DFT results

1. Pb$_3$CdS$_2$Se$_2$ (R$\bar{3}$m, no. 166): MACE-MPA-0 (machine-learned potential) C44 24.24 GPa, Poisson's ratio ν$_H$ in the Hill approximation 0.369, longitudinal wave velocity of the polycrystalline aggregate 3.077 km/s, isotropic aggregate V$_S$ 1.403 km/s, Debye temperature from elastic wave velocities 157.3 K
2. ZrTaAl (P6$_3$/mmc, no. 194): PET-OMAD-S (machine-learned potential) C44 41.57 GPa, Poisson's ratio ν$_H$ in the Hill approximation 0.324, longitudinal wave velocity of the polycrystalline aggregate 4.673 km/s, isotropic aggregate V$_S$ 2.386 km/s, Debye temperature from elastic wave velocities 302.5 K
3. Zr$_4$Mo$_2$C$_3$ (P3m1, no. 156): PET-OMat-S (machine-learned potential) C44 23.99 GPa, Poisson's ratio ν$_H$ in the Hill approximation 0.371, longitudinal wave velocity of the polycrystalline aggregate 5.553 km/s, isotropic aggregate V$_S$ 2.515 km/s, Debye temperature from elastic wave velocities 339.4 K
4. CrRhF$_6$ (P$\bar{3}$1c, no. 163): MACE-MPA-0 (machine-learned potential) C44 60.54 GPa, Poisson's ratio ν$_H$ in the Hill approximation 0.201, longitudinal wave velocity of the polycrystalline aggregate 5.028 km/s, isotropic aggregate V$_S$ 3.076 km/s, Debye temperature from elastic wave velocities 437.8 K
5. β-BaHfP$_2$O$_8$: MACE-MPA-0+D3(BJ) (machine-learned potential) C44 42.22 GPa, Poisson's ratio ν$_H$ in the Hill approximation 0.262, longitudinal wave velocity of the polycrystalline aggregate 5.117 km/s, isotropic aggregate V$_S$ 2.906 km/s, Debye temperature from elastic wave velocities 387.9 K
6. Fe$_3$ZnCd$_2$ (P4/mmm, no. 123): SevenNet-l3i5 (machine-learned potential) C44 68.05 GPa, Poisson's ratio ν$_H$ in the Hill approximation 0.351, longitudinal wave velocity of the polycrystalline aggregate 4.506 km/s, isotropic aggregate V$_S$ 2.161 km/s, Debye temperature from elastic wave velocities 294.3 K
7. HgS (mercuric sulfide) (R3m, no. 160): SOGGA C44 13.17 GPa, Poisson's ratio ν$_H$ in the Hill approximation 0.384, longitudinal wave velocity of the polycrystalline aggregate 3.281 km/s, isotropic aggregate V$_S$ 1.422 km/s, Debye temperature from elastic wave velocities 163.2 K [expt.: HgS (cinnabar, P3121): longitudinal speed of sound = 2.4 km/s, transverse speed of sound = 1.27 km/s; HgS (phase not stated): Debye temperature = 152 K (calorimetric, extrapolated to 0 K)]
8. FeNiSb (P$\bar{6}$2m, no. 189): MACE-MPA-0 (machine-learned potential) (remark: not the ground state) C44 13.00 GPa, Poisson's ratio ν$_H$ in the Hill approximation 0.407, longitudinal wave velocity of the polycrystalline aggregate 4.091 km/s, isotropic aggregate V$_S$ 1.619 km/s, Debye temperature from elastic wave velocities 220.3 K
9. ordered Mg$_{0.25}$Zn$_{0.75}$Te (P$\bar{4}$3m, no. 215): r2SCAN meta-GGA C44 27.96 GPa, Poisson's ratio ν$_H$ in the Hill approximation 0.303, longitudinal wave velocity of the polycrystalline aggregate 3.817 km/s, isotropic aggregate V$_S$ 2.030 km/s, Debye temperature from elastic wave velocities 217.7 K
10. Ta$_5$Rh$_4$Co (P4/mmm, no. 123): PET-OMat-S (machine-learned potential) C44 91.32 GPa, Poisson's ratio ν$_H$ in the Hill approximation 0.364, longitudinal wave velocity of the polycrystalline aggregate 4.606 km/s, isotropic aggregate V$_S$ 2.129 km/s, Debye temperature from elastic wave velocities 285.9 K
11. Ga$_2$InAs$_2$Sb (P3m1, no. 156): GAM (remark: doubtful: differences from other cells or methods may come from unequal k-meshes, smearings or other settings) C44 24.16 GPa
12. ordered Sr$_{0.25}$Ca$_{0.75}$Mg (P4/mmm, no. 123): PET-OMat-S (machine-learned potential) C44 20.15 GPa, Poisson's ratio ν$_H$ in the Hill approximation 0.262, longitudinal wave velocity of the polycrystalline aggregate 4.469 km/s, isotropic aggregate V$_S$ 2.537 km/s, Debye temperature from elastic wave velocities 263.1 K
13. Fe$_4$Al$_3$Ge (P4/mmm, no. 123): PET-OMat-S (machine-learned potential) C44 113.1 GPa, Poisson's ratio ν$_H$ in the Hill approximation 0.279, longitudinal wave velocity of the polycrystalline aggregate 6.534 km/s, isotropic aggregate V$_S$ 3.617 km/s, Debye temperature from elastic wave velocities 525.9 K
14. AlB2-type chromium diboride (P6/mmm, no. 191): r2SCAN+rVV10 (remark: doubtful) C44 174.2 GPa, Poisson's ratio ν$_H$ in the Hill approximation 0.188, longitudinal wave velocity of the polycrystalline aggregate 9.986 km/s, isotropic aggregate V$_S$ 6.192 km/s, Debye temperature from elastic wave velocities 1023 K [expt.: C44 = 143.1 GPa (single crystal, 300 K, rectangular parallelepiped resonance), Poisson's ratio = 0.207 (300 K, Hill average of measured elastic constants), Debye temperature = 726 K]
15. BaCaY$_4$O$_8$ (F$\bar{4}$3m, no. 216): r2SCAN meta-GGA C44 51.32 GPa, Poisson's ratio ν$_H$ in the Hill approximation 0.346, longitudinal wave velocity of the polycrystalline aggregate 5.994 km/s, isotropic aggregate V$_S$ 2.909 km/s, Debye temperature from elastic wave velocities 380.2 K
16. Ti$_3$N (P6$_3$22, no. 182): GFN1-xTB (tight binding) C44 70.74 GPa, Poisson's ratio ν$_H$ in the Hill approximation 0.336, longitudinal wave velocity of the polycrystalline aggregate 7.606 km/s, isotropic aggregate V$_S$ 3.778 km/s, Debye temperature from elastic wave velocities 527.5 K
17. Ca3Mg2Cu2As4 (P-3m1): SevenNet-l3i5 (machine-learned potential) C44 30.57 GPa, Poisson's ratio ν$_H$ in the Hill approximation 0.263, longitudinal wave velocity of the polycrystalline aggregate 4.932 km/s, isotropic aggregate V$_S$ 2.796 km/s, Debye temperature from elastic wave velocities 332.6 K
18. BaGe$_7$P$_{12}$ (R$\bar{3}$, no. 148): MACE-MPA-0 (machine-learned potential) C44 21.13 GPa, Poisson's ratio ν$_H$ in the Hill approximation 0.280, longitudinal wave velocity of the polycrystalline aggregate 4.581 km/s, isotropic aggregate V$_S$ 2.532 km/s, Debye temperature from elastic wave velocities 301.2 K
19. LiTiCoSn (F-43m): HSE06 hybrid DFT C44 84.37 GPa, Poisson's ratio ν$_H$ in the Hill approximation 0.259, longitudinal wave velocity of the polycrystalline aggregate 5.864 km/s, isotropic aggregate V$_S$ 3.345 km/s, Debye temperature from elastic wave velocities 462.7 K
20. MnPdN$_2$ (I$\bar{4}$2d, no. 122): PET-OMat-S (machine-learned potential) C44 14.86 GPa, Poisson's ratio ν$_H$ in the Hill approximation 0.445, longitudinal wave velocity of the polycrystalline aggregate 5.727 km/s, isotropic aggregate V$_S$ 1.799 km/s, Debye temperature from elastic wave velocities 271.6 K
21. SrPtPb$_6$ (P4/mmm, no. 123): MACE-MPA-0 (machine-learned potential) C44 1.54 GPa, Poisson's ratio ν$_H$ in the Hill approximation 0.422
22. Pt$_3$Co$_3$Ni$_4$ (P3m1, no. 156): EAM (force field) C44 60.66 GPa, Poisson's ratio ν$_H$ in the Hill approximation 0.357, longitudinal wave velocity of the polycrystalline aggregate 4.408 km/s, isotropic aggregate V$_S$ 2.077 km/s, Debye temperature from elastic wave velocities 302.6 K
23. HfNi5As (P4/mmm): SevenNet-0 (machine-learned potential) C44 62.47 GPa, Poisson's ratio ν$_H$ in the Hill approximation 0.377, longitudinal wave velocity of the polycrystalline aggregate 4.993 km/s, isotropic aggregate V$_S$ 2.219 km/s, Debye temperature from elastic wave velocities 315.8 K
24. Na$_2$Zn$_7$Al (P$\bar{4}$m2, no. 115): SevenNet-0 (machine-learned potential) C44 18.15 GPa, Poisson's ratio ν$_H$ in the Hill approximation 0.418